First-principles data

WSiGe in #153
functional: SCAN
remark: doubtful: the gap is so narrow that the bands may be crossed or inverted
computed VBM–CBM gap: 0.1 eV

HfNbPt2Ge2 in #31
functional: hybrid DFT (HSE06)
computed VBM–CBM gap: 0.0 eV

bismuth selenobromide (BiSeBr) in #186, nanosheet, thickness of 3 layers
functional: rev-vdW-DF2
computed VBM–CBM gap: 0.9 eV
measured: bulk BiSeBr (Pnma): band gap = 1.5 eV (experimental value quoted from Springer Materials)

W2Pt4Ni3 in C2/m
functional: DFT (PBEsol)
computed VBM–CBM gap: 0.0 eV

MnCu2Zn6 in C2/m
functional: r2SCAN+rVV10
remark: not the ground state
computed VBM–CBM gap: 0.0 eV

K4Au2PSb in #38
functional: hybrid DFT (HSE06)
computed VBM–CBM gap: 1.5 eV

ScZr2In3(100) surface in #65, thickness t = 8.8 Å
functional: hybrid DFT (HSE06)
computed VBM–CBM gap: 0.0 eV

La4RuAu3 in Pmm2
functional: DFT (PBEsol)
computed VBM–CBM gap: 0.0 eV

Ta8Nb3(100) surface in #12, thickness t = 7.7 Å
functional: hybrid DFT (HSE06)
computed VBM–CBM gap: 0.0 eV

calcium nitride (Ca3N2) in #164, (11-20) surface plane, thickness t = 7.7 Å
functional: DFT (PBEsol)
computed VBM–CBM gap: 0.7 eV
measured: bulk Ca3N2 (α, anti-bixbyite, Ia-3): band gap = 1.55 eV

LaPd6Te2 in #107
functional: DFT (r2SCAN)
computed VBM–CBM gap: 0.0 eV

InGa3TeSe2S in Pm
functional: SG4
computed VBM–CBM gap: 0.7 eV